Computed values

| Crystal | Space group | Case | Functional | Remark | Result | measured |
|---|---|---|---|---|---|---|
| hafnium titanium oxide HfTi$_3$O$_8$ | Cmmm | - | PBEsol | doubtful | softest optical mode frequency at q = 0 (negative if unstable) -77.17 cm-1 | - |
| scandium ruthenium copper carbide Sc$_2$Ru$_3$Cu$_3$C$_2$ | P$\bar{4}$m2 | - | PET-OMat-S (machine-learned potential) | - | softest optical mode frequency at q = 0 (negative if unstable) 53.26 cm-1 | - |
| calcium palladium phosphide CaPd$_2$P$_2$ | I4/mmm | +1% biaxial strain in the (001) plane | PET-OMat-S (machine-learned potential) | - | softest optical mode frequency at q = 0 (negative if unstable) 68.12 cm-1 | - |
| Li$_2$SrGeS$_4$ | I$\bar{4}$2m | -1.6% biaxial strain in the (001) plane | LDA | - | softest optical mode frequency at q = 0 (negative if unstable) 106.3 cm-1; average ε$_∞$ 5.349; polarization-averaged long-wavelength refractive index 2.313 | - |
| Ni$_4$InGa intermetallic | P$\bar{6}$m2 | - | MACE-MPA-0 (machine-learned potential) | - | softest optical mode frequency at q = 0 (negative if unstable) -77.16 cm-1 | - |
| lead magnesium selenide PbMg$_2$Se$_3$ | P$\bar{3}$m1 | - | PBE | - | softest optical mode frequency at q = 0 (negative if unstable) 55.37 cm-1 | - |
| indium oxychloride (InOCl) | - | ultrathin sheet | optB88-vdW | - | softest optical mode frequency at q = 0 (negative if unstable) 61.44 cm-1 | - |
| MoSi2-type Hf2Cu | I4/mmm | - | PBEsol | - | softest optical mode frequency at q = 0 (negative if unstable) 125.8 cm-1 | - |
| AsPS$_3$ | C2/m | - | PBE+D3(BJ) | - | softest optical mode frequency at q = 0 (negative if unstable) -51.29 cm-1 | - |
| marcasite-type ruthenium diphosphide | Pnnm | - | PBE | - | softest optical mode frequency at q = 0 (negative if unstable) 188.5 cm-1 | - |
| chromium mononitride (CrN) | P$\bar{6}$m2 | on the lattice of MoN | PBEsol | - | softest optical mode frequency at q = 0 (negative if unstable) 172.6 cm-1 | - |
| indium aluminum gallium antimonide In$_2$Al$_2$GaSb$_5$ | C2 | - | PET-OMat-S (machine-learned potential) | - | softest optical mode frequency at q = 0 (negative if unstable) 53.38 cm-1 | - |
| AlB2-type hafnium diboride | - | - | PBEsol | - | softest optical mode frequency at q = 0 (negative if unstable) 450.1 cm-1 | - |
| gallium scandium aluminum nitride GaScAl$_2$N$_4$ | R$\bar{3}$m | - | PET-OMat-S (machine-learned potential) | - | softest optical mode frequency at q = 0 (negative if unstable) 117.2 cm-1 | - |
| Sr$_3$Cd intermetallic | Fm$\bar{3}$m | - | PBE | - | softest optical mode frequency at q = 0 (negative if unstable) 28.88 cm-1 | - |
| hcp Sn | P63/mmc | at 1.5 GPa | GFN1-xTB (tight binding) | - | softest optical mode frequency at q = 0 (negative if unstable) 92.91 cm-1 | - |
| aluminum indium phosphide Al$_3$InP$_4$ | P$\bar{4}$3m | +1% biaxial strain in the (001) plane, other dimensions held | PBEsol | - | softest optical mode frequency at q = 0 (negative if unstable) 94.37 cm-1 | - |
| SnGe$_3$S$_2$Se$_2$ | Imm2 | - | PBE | - | softest optical mode frequency at q = 0 (negative if unstable) -127.7 cm-1 | - |
| C11b molybdenum digermanide | - | -0.5% biaxial strain in the (001) plane | PBEsol | - | softest optical mode frequency at q = 0 (negative if unstable) 197.5 cm-1 | - |
| NiO | P42/mmc | +2% uniaxial strain along [100] | PBE | - | softest optical mode frequency at q = 0 (negative if unstable) 205.8 cm-1 | - |
| scandium indium nitride Sc$_2$InN$_3$ | I4/mmm | -1.5% uniaxial strain along [001] | SevenNet-0 (machine-learned potential) | - | softest optical mode frequency at q = 0 (negative if unstable) 140.2 cm-1 | - |
| Cd$_4$Se$_3$Te | P3m1 | -3% uniaxial strain along [0001] | PBEsol | - | softest optical mode frequency at q = 0 (negative if unstable) 22.31 cm-1 | - |
| B32 lithium aluminide | - | +2% biaxial strain in the (111) plane | PBEsol | - | softest optical mode frequency at q = 0 (negative if unstable) 250.1 cm-1 | - |
| cubic perovskite yttrium orthoaluminate | - | - | PBEsol | - | softest optical mode frequency at q = 0 (negative if unstable) -79.98 cm-1; average ε$_∞$ 4.682 | YAlO3 (orthorhombic distorted perovskite (Pbnm), Pnma): electronic permittivity = 3.625 (single crystal, along b, 300 K, spectroscopic ellipsometry) |
| ZrTiSe$_2$Te$_2$ | - | ultrathin sheet, +3% biaxial strain in its plane | PET-MAD-S 1.6 (machine-learned potential) | - | softest optical mode frequency at q = 0 (negative if unstable) 41.50 cm-1 | - |
| yttrium scandium manganese oxide YScMn$_2$O$_6$ | P$\bar{3}$m1 | - | MACE-MPA-0 (machine-learned potential) | not the ground state | softest optical mode frequency at q = 0 (negative if unstable) -64.70 cm-1 | - |
| magnesium zinc oxide MgZnO$_2$ | C2/m | +1% uniaxial strain along [010] | r2SCAN | - | softest optical mode frequency at q = 0 (negative if unstable) 126.6 cm-1; average ε$_∞$ 3.833; polarization-averaged long-wavelength refractive index 1.958 | - |
| hafnium nitride chloride (HfNCl) | R$\bar{3}$m | - | MACE-MPA-0+D3(BJ) (machine-learned potential) | - | softest optical mode frequency at q = 0 (negative if unstable) 101.0 cm-1 | - |
| cadmium lead arsenide CdPbAs$_2$ | P$\bar{4}$m2 | at 4 GPa | PBE | - | softest optical mode frequency at q = 0 (negative if unstable) 18.80 cm-1 | - |
| ZrNi3 | Pm-3m | - | SevenNet-l3i5 (machine-learned potential) | - | softest optical mode frequency at q = 0 (negative if unstable) 139.6 cm-1 | - |
| cadmium zinc telluride CdZnTe$_2$ | P3m1 | +1.5% uniaxial strain along [11-20], other dimensions held | PBEsol | - | softest optical mode frequency at q = 0 (negative if unstable) 33.31 cm-1 | - |
| gallium aluminum arsenide GaAl$_4$As$_5$ | R3m | - | PET-OMat-S+D3(BJ) (machine-learned potential) | - | softest optical mode frequency at q = 0 (negative if unstable) 46.33 cm-1 | - |